Computed values

With PBE, we obtain for Ca8Mn3Rh2 (space group #99) a length of lattice vector a of 7.270 Å and a c-axis lattice parameter of 7.108 Å. With PBE, we obtain for YZr2Ni3Al3 (space group #38) a length of lattice vector a of 3.542 Å, a unit-cell edge length b of 12.16 Å, a c-axis lattice parameter of 7.011 Å, a crystal density of 5.813 g/cm3 and an average nearest-neighbor distance ⟨dNN⟩ of 2.582 Å. Calculations on CdZn3S4 (space group #156) with PBEsol yield a length of lattice vector a of 3.859 Å, a c-axis lattice parameter of 12.76 Å, a crystal density of 4.408 g/cm3 and an average nearest-neighbor distance ⟨dNN⟩ of 2.341 Å. Calculations on NbOS (space group Cmmm) (at 6 GPa) with PBE yield a length of lattice vector a of 6.697 Å, a unit-cell edge length b of 8.519 Å, a c-axis lattice parameter of 3.175 Å, a crystal density of 5.169 g/cm3, an average nearest-neighbor distance ⟨dNN⟩ of 2.170 Å and a smallest first-neighbour distance of oxygen of 2.034 Å. With PBEsol, we obtain for ZrTiCu2 (space group #8) (uniaxial [001] strain of +1%) a length of lattice vector a of 8.820 Å, a unit-cell edge length b of 6.413 Å, a c-axis lattice parameter of 7.385 Å, a crystal density of 7.256 g/cm3, an average nearest-neighbor distance ⟨dNN⟩ of 2.638 Å and a smallest first-neighbour distance of titanium of 2.614 Å. With rev-vdW-DF2, we obtain for SnGe3Se2Te2 (space group #6) (biaxially strained by -1.5% in the (001) plane) a length of lattice vector a of 4.413 Å, a unit-cell edge length b of 4.067 Å, a c-axis lattice parameter of 11.76 Å, a crystal density of 5.903 g/cm3, an average nearest-neighbor distance ⟨dNN⟩ of 2.707 Å and a smallest first-neighbour distance of tin of 2.774 Å. With PBE, we obtain for Pb4S2SeTe (space group R3m) (-1% biaxial strain in the (0001) plane) a length of lattice vector a of 4.337 Å, a c-axis lattice parameter of 43.40 Å, a crystal density of 7.748 g/cm3, an average nearest-neighbor distance ⟨dNN⟩ of 3.056 Å, a smallest first-neighbour distance of lead of 3.008 Å and a longest Pb–neighbour distance in the first coordination sphere of 3.240 Å. With PBEsol, we obtain for GeSi3C4 (space group #156) (uniaxial [0001] strain of +1.5%) a length of lattice vector a of 3.110 Å, a c-axis lattice parameter of 10.35 Å, a crystal density of 3.925 g/cm3, an average nearest-neighbor distance ⟨dNN⟩ of 1.905 Å, a smallest first-neighbour distance of carbon of 1.894 Å and a longest C–neighbour distance in the first coordination sphere of 2.014 Å. With PBE+D3(BJ), we obtain for Bi6Te5Se (space group #156) (uniaxial [1-100] strain of +2%) a length of lattice vector a of 4.451 Å, a c-axis lattice parameter of 23.44 Å, a crystal density of 8.245 g/cm3, an average nearest-neighbor distance ⟨dNN⟩ of 3.085 Å, a smallest first-neighbour distance of bismuth of 3.054 Å and a longest Bi–neighbour distance in the first coordination sphere of 3.258 Å. Calculations on ZrMoN2 (space group #164) with PBE yield a length of lattice vector a of 2.966 Å, a c-axis lattice parameter of 5.832 Å, a crystal density of 8.040 g/cm3 and an average nearest-neighbor distance ⟨dNN⟩ of 2.226 Å. With r2SCAN, we obtain for Ag3Sb (space group Pmm2) (+1% uniaxial strain along [001]) a length of lattice vector a of 3.262 Å, a unit-cell edge length b of 4.684 Å, a c-axis lattice parameter of 5.171 Å, a crystal density of 9.360 g/cm3, an average nearest-neighbor distance ⟨dNN⟩ of 2.921 Å and a smallest first-neighbour distance of silver of 2.895 Å. In experiments on Ag3Sb (Pmm2), a = 2.979, b = 4.813, c = 5.215 Å (diffraction, on the paper's own axes). In experiments on Ag3Sb (dyscrasite, Pmm2), the density is 9.712 g/cm³ (measured on natural mineral). Calculations on hexagonal Co2Ge (space group #194) (under an applied pressure of 8 GPa) with PBE yield a length of lattice vector a of 3.957 Å, a c-axis lattice parameter of 4.934 Å, a crystal density of 9.457 g/cm3, an average nearest-neighbor distance ⟨dNN⟩ of 2.345 Å, a smallest first-neighbour distance of cobalt of 2.284 Å and a longest Co–neighbour distance in the first coordination sphere of 2.596 Å. In experiments on Co2Ge (NiAs type, P63/mmc) at ambient pressure, a = 3.92, c = 5 Å. In experiments on Co2Ge (hexagonal, P63/mmc) at ambient pressure, the density is 8.91 g/cm³ (theoretical). Calculations on rock-salt SrSe (space group Fm-3m) (at 8 GPa) with r2SCAN yield a length of lattice vector a of 6.004 Å, a crystal density of 5.113 g/cm3, an average nearest-neighbor distance ⟨dNN⟩ of 3.002 Å, a smallest first-neighbour distance of strontium of 3.002 Å, a longest Sr–neighbour distance in the first coordination sphere of 3.002 Å and a (V − V0)/V0 of -12.52 %. As measured, SrSe (NaCl type, Fm-3m) at ambient pressure has a density of 4.53 g/cm³ (calculated (X-ray) density). As measured, SrSe (cF8, Fm-3m) at ambient pressure has a = 6.23 Å. With PBE, we obtain for Ag3Cu3Sn2 (space group #38) (biaxially strained by -1% in the (010) plane) a length of lattice vector a of 4.483 Å, a unit-cell edge length b of 5.984 Å, a c-axis lattice parameter of 10.22 Å, a crystal density of 9.101 g/cm3, an average nearest-neighbor distance ⟨dNN⟩ of 2.749 Å and a smallest first-neighbour distance of copper of 2.645 Å. Calculations on γ-GaSe (biaxially strained by +1% in the (0001) plane) with r2SCAN+D3(BJ) yield a length of lattice vector a of 3.791 Å, a c-axis lattice parameter of 23.92 Å, a crystal density of 4.976 g/cm3, an average nearest-neighbor distance ⟨dNN⟩ of 2.449 Å, a smallest first-neighbour distance of gallium of 2.430 Å and a longest Ga–neighbour distance in the first coordination sphere of 2.468 Å. Experimentally, unstrained GaSe (hexagonal, P63/mmc) has a density of 5.03 g/cm³. Experimentally, unstrained GaSe (γ, R3m) has a = 3.755, c = 23.92 Å. With PBE+D3(BJ), we obtain for W2SSe3 (space group #187) a length of lattice vector a of 3.246 Å, a c-axis lattice parameter of 25.26 Å, a crystal density of 9.171 g/cm3 and an average nearest-neighbor distance ⟨dNN⟩ of 2.493 Å. Calculations on NiSi (space group #59) (uniaxial [010] strain of +1%) with PBEsol yield a length of lattice vector a of 2.938 Å, a unit-cell edge length b of 3.296 Å, a c-axis lattice parameter of 4.675 Å, a crystal density of 6.367 g/cm3, an average nearest-neighbor distance ⟨dNN⟩ of 2.332 Å and a smallest first-neighbour distance of silicon of 2.332 Å. In the lab, NiSi (Pmmn) shows a = 3.021 Å (synchrotron powder XRD, on the paper's own axes). In the lab, unstrained NiSi (B31 (MnP type), Pnma) shows a density of 5.86 g/cm³. Calculations on GaBNP (space group P-6m2) with PBE+D3(BJ) yield a length of lattice vector a of 3.202 Å, a c-axis lattice parameter of 6.682 Å, a crystal density of 3.514 g/cm3 and an average nearest-neighbor distance ⟨dNN⟩ of 1.848 Å. Calculations on LaTaO4 (space group #119) (uniaxial [110] strain of -0.5%) with PBEsol yield a length of lattice vector a of 4.016 Å, a c-axis lattice parameter of 11.91 Å, a crystal density of 6.638 g/cm3, an average nearest-neighbor distance ⟨dNN⟩ of 2.034 Å, a smallest first-neighbour distance of oxygen of 1.972 Å and a longest O–neighbour distance in the first coordination sphere of 2.021 Å. With rev-vdW-DF2, we obtain for FeSe (space group #129) (remark: doubtful) a length of lattice vector a of 3.642 Å, a c-axis lattice parameter of 5.470 Å, a crystal density of 6.170 g/cm3 and an average nearest-neighbor distance ⟨dNN⟩ of 2.300 Å. In experiments on it, a = 3.765 Å (bulk) and the density is 6.7 g/cm³ (300 K). Calculations on Pb6OS5 (space group #12) with PBE yield a length of lattice vector a of 21.57 Å, a unit-cell edge length b of 4.173 Å, a c-axis lattice parameter of 7.166 Å, a crystal density of 7.743 g/cm3, an average nearest-neighbor distance ⟨dNN⟩ of 2.838 Å and an angle between the a and c axes of the conventional cell of 109.3 degrees. With PBE, we obtain for In2GaSb3 (space group #119) (biaxially strained by +1% in the (001) plane) a length of lattice vector a of 4.642 Å, a c-axis lattice parameter of 19.29 Å, a crystal density of 5.311 g/cm3, an average nearest-neighbor distance ⟨dNN⟩ of 2.804 Å, a smallest first-neighbour distance of indium of 2.860 Å and a longest In–neighbour distance in the first coordination sphere of 2.865 Å. With r2SCAN, we obtain for CdZnO2 (space group #8) (biaxially strained by -3% in the (001) plane) a length of lattice vector a of 12.12 Å, a unit-cell edge length b of 3.299 Å, a c-axis lattice parameter of 8.451 Å, a crystal density of 6.367 g/cm3, an average nearest-neighbor distance ⟨dNN⟩ of 2.015 Å and a smallest first-neighbour distance of oxygen of 1.950 Å. With PBE, we obtain for Hf2NbMoN4 (space group #156) (biaxially strained by -1.6% in the (0001) plane) a length of lattice vector a of 2.958 Å, a c-axis lattice parameter of 11.64 Å, a crystal density of 11.33 g/cm3, an average nearest-neighbor distance ⟨dNN⟩ of 2.235 Å, a smallest first-neighbour distance of hafnium of 2.259 Å and a longest Hf–neighbour distance in the first coordination sphere of 2.271 Å. Calculations on Y3Ir2Ga2Sb2 (space group #12) (uniaxial [001] strain of +0.5%) with PBEsol yield a length of lattice vector a of 10.58 Å, a unit-cell edge length b of 4.474 Å, a c-axis lattice parameter of 8.955 Å, a crystal density of 9.353 g/cm3, an average nearest-neighbor distance ⟨dNN⟩ of 2.681 Å and a smallest first-neighbour distance of gallium of 2.513 Å. Calculations on Mg2Cd3SeTe4 (space group #8) (uniaxial [010] strain of +1.5%) with PBE yield a length of lattice vector a of 23.83 Å, a unit-cell edge length b of 4.659 Å, a c-axis lattice parameter of 6.379 Å, a crystal density of 4.745 g/cm3, an average nearest-neighbor distance ⟨dNN⟩ of 2.766 Å and a smallest first-neighbour distance of cadmium of 2.713 Å. With PBE, we obtain for BaAl2TiO6 (space group R32) (at 4 GPa) a length of lattice vector a of 5.289 Å, a c-axis lattice parameter of 13.32 Å, a crystal density of 5.174 g/cm3, an average nearest-neighbor distance ⟨dNN⟩ of 1.929 Å and a mean bond length between the Ti site and its 3 nearest neighbours of 1.910 Å. Calculations on CsFeS2 (space group #71) (biaxially strained by +1.5% in the (001) plane) with PBE yield a length of lattice vector a of 5.407 Å, a unit-cell edge length b of 7.328 Å, a c-axis lattice parameter of 12.34 Å, a crystal density of 3.437 g/cm3, an average nearest-neighbor distance ⟨dNN⟩ of 2.548 Å and a smallest first-neighbour distance of iron of 2.216 Å. Experiment gives CsFeS2 (Immm) a = 5.42, b = 7.13, c = 11.92 Å (diffraction, on the paper's own axes). Experiment gives unstrained CsFeS2 (Immm) a density of 3.64 g/cm³ (X-ray density, X-ray diffraction). With r2SCAN, we obtain for MgAl2CGe (space group #156) (under an applied pressure of 4.5 GPa) a length of lattice vector a of 3.700 Å, a c-axis lattice parameter of 6.171 Å, a crystal density of 3.698 g/cm3, an average nearest-neighbor distance ⟨dNN⟩ of 2.251 Å, a smallest first-neighbour distance of carbon of 2.047 Å and a longest C–neighbour distance in the first coordination sphere of 2.164 Å. With PBEsol, we obtain for CdHgSSe (space group #156) (uniaxial [0001] strain of +1.6%) a length of lattice vector a of 4.216 Å, a c-axis lattice parameter of 7.022 Å, a crystal density of 6.513 g/cm3, an average nearest-neighbor distance ⟨dNN⟩ of 2.570 Å, a smallest first-neighbour distance of cadmium of 2.542 Å and a longest Cd–neighbour distance in the first coordination sphere of 2.623 Å. With PBEsol, we obtain for GeBi2Te4 (space group #119) a length of lattice vector a of 6.126 Å, a c-axis lattice parameter of 12.03 Å, a crystal density of 7.365 g/cm3 and an average nearest-neighbor distance ⟨dNN⟩ of 2.997 Å. In experiments on GeBi2Te4 (hexagonal, R-3m), the density is 7.54 g/cm³ (experimental density). With r2SCAN, we obtain for HfZr2SiO8 (space group #47) (under an applied pressure of 7.5 GPa) a length of lattice vector a of 3.098 Å, a unit-cell edge length b of 6.532 Å, a c-axis lattice parameter of 6.664 Å, a crystal density of 6.366 g/cm3, an average nearest-neighbor distance ⟨dNN⟩ of 1.945 Å and a mean bond length between the Zr site and its 6 nearest neighbours of 2.076 Å.